r2SCAN run on rhombohedral ScFeO3 [R-3c] finished: cell volume per atom = 10.7 Å^3/atom
MACE-MPA-0 (machine-learned potential) run on rhombohedral Co2Cu5Al [R-3m], uniaxial strain ε = +0.75% along [0001] finished: cell volume per atom = 12.2 Å^3/atom
LAK run on B2 HfRu [Pm-3m], uniaxial strain ε = +1.5% along [111] finished: cell volume per atom = 17.5 Å^3/atom; vs expt.: unstrained HfRu (Pm-3m): volume 16.90 Å³/atom (diffraction)
PET-MAD-S 1.6 (machine-learned potential) run on triclinic Zn2In2GaGe [P1], under biaxial strain of +1.6% in the (001) plane (remark: doubtful) finished: cell volume per atom = 20.4 Å^3/atom